First-principles data

Calculations on LiCuCl$_2$ in Pmn2$_1$, No. 31 with PET-OMAD-S (machine-learned potential) yield a bulk modulus of 38 GPa.

Calculations on BiI3 in P-31m with DFT (LDA) yield a bulk modulus of 12 GPa. Experimentally, BiI3 (trigonal layered R-3) has a bulk modulus of 14 GPa (synchrotron XRD in diamond anvil cell).

With MACE-MPA-0 (machine-learned potential), we obtain for ordered Sr$_3$Sn$_{0.5}$Ge$_{0.5}$O in Imm2, No. 44 a bulk modulus of 47 GPa.

With SevenNet-l3i5 (machine-learned potential), we obtain for Al3V3N8 in Pm a bulk modulus of 106 GPa.

Calculations on Fe$_3$PdPtNi in P3m1, No. 156 with EAM (force field) yield a bulk modulus of 201 GPa.

Calculations on PbWO4 in I41/amd with PET-MAD-S 1.6 (machine-learned potential) yield a bulk modulus of 69 GPa. When PbWO4 (I41/a) is measured, the bulk modulus is 67 GPa.

Calculations on hexagonal lanthanum(III) oxide in P$\bar{3}$m1, No. 164 with PET-OMat-S (machine-learned potential) yield a bulk modulus of 113 GPa. Experiment gives it a bulk modulus of 113 GPa (powder, high-pressure equation of state).

Calculations on MgIn$_3$ in Pm$\bar{3}$m, No. 221 with DFT-PBEsol yield a bulk modulus of 46 GPa.

With DFT-r2SCAN, we obtain for B1 indium mononitride a bulk modulus of 188 GPa. Measurements on InN (Fm-3m) find a bulk modulus of 163 GPa (rock-salt, high-pressure phase, zero-pressure value, energy-dispersive XRD).

Calculations on La$_2$PtZnGe$_2$ in P$\bar{6}$m2, No. 187 with PET-OMAD-S (machine-learned potential) yield a bulk modulus of 81 GPa.

With DFT-r2SCAN, we obtain for nickel disilicide in I4/mmm, No. 139 a bulk modulus of 146 GPa.

With SevenNet-l3i5 (machine-learned potential), we obtain for Sr$_2$Cu$_5$Cd$_5$ in P$\bar{6}$m2, No. 187 a bulk modulus of 54 GPa.

Calculations on YGaAlN$_3$ in P3m1, No. 156 with PET-MAD-S 1.6+D3(BJ) (machine-learned potential) yield a bulk modulus of 216 GPa.

With MACE-MPA-0+D3(BJ) (machine-learned potential), we obtain for ScIn$_2$AlO$_6$ in R3, No. 146 a bulk modulus of 176 GPa.

With PET-OMat-S (machine-learned potential), we obtain for HfNbN$_2$ in P4/mmm, No. 123 a bulk modulus of 271 GPa.

Calculations on Li$_3$Au in Fm$\bar{3}$m, No. 225 with vdW-DF2 yield a bulk modulus of 37 GPa.

With CHGNet 0.3.0 (machine-learned potential), we obtain for iridium a bulk modulus of 351 GPa. As measured, it has a bulk modulus of 339 GPa (fcc, high-pressure powder XRD).

With DFT (LDA), we obtain for rock-salt magnesium monosulfide a bulk modulus of 80 GPa. Experimentally, MgS (Fm-3m) has a bulk modulus of 78.9 GPa (powder, high-pressure equation of state).

With AM05, we obtain for Cu in Fm-3m a bulk modulus of 175 GPa. When it is measured, the bulk modulus is 137.8 GPa.

With MACE-MPA-0 (machine-learned potential), we obtain for LuIn$_3$ in Pm$\bar{3}$m, No. 221 (with the lattice vectors of LaIn$_3$) a bulk modulus of 25 GPa.

With PBE+U, we obtain for half-Heusler LuNiBi a bulk modulus of 83 GPa.

With AM05, we obtain for NaCu$_2$ in Fd$\bar{3}$m, No. 227 a bulk modulus of 67 GPa.

Calculations on cubic titanium(IV) oxide in Fm$\bar{3}$m, No. 225 with DFT-PBE yield a bulk modulus of 252 GPa. Measurements on TiO2 (rutile, P42/mnm) find a bulk modulus of 215.5 GPa (adiabatic, ultrasonic).

With DFT-PBEsol, we obtain for Ti$_3$Ag in Pm$\bar{3}$m, No. 221 a bulk modulus of 126 GPa.

Calculations on ordered Ti$_{0.5}$Zr$_{0.5}$SSe in P3m1, No. 156 with PET-OMat-S+D3(BJ) (machine-learned potential) yield a bulk modulus of 40 GPa.

With GFN1-xTB (tight binding), we obtain for CSi$_7$ in P$\bar{4}$m2, No. 115 a bulk modulus of 107 GPa.

With WC, we obtain for zirconium monoarsenide in F$\bar{4}$3m, No. 216 a bulk modulus of 81 GPa.

With DFT-PBEsol, we obtain for SiGe in Imm2 a bulk modulus of 78 GPa.

Calculations on In$_3$PAs$_2$ in Imm2, No. 44 with DFT (LDA) yield a bulk modulus of 63 GPa.

With MACE-MPA-0 (machine-learned potential), we obtain for InBi in P4/nmm a bulk modulus of 21 GPa.

Calculations on AgWO$_3$ in Pm$\bar{3}$m, No. 221 with DFT-PBE yield a bulk modulus of 222 GPa.

Calculations on ZrCu$_2$Cd in Fm$\bar{3}$m, No. 225 with DFT-PBE yield a bulk modulus of 114 GPa.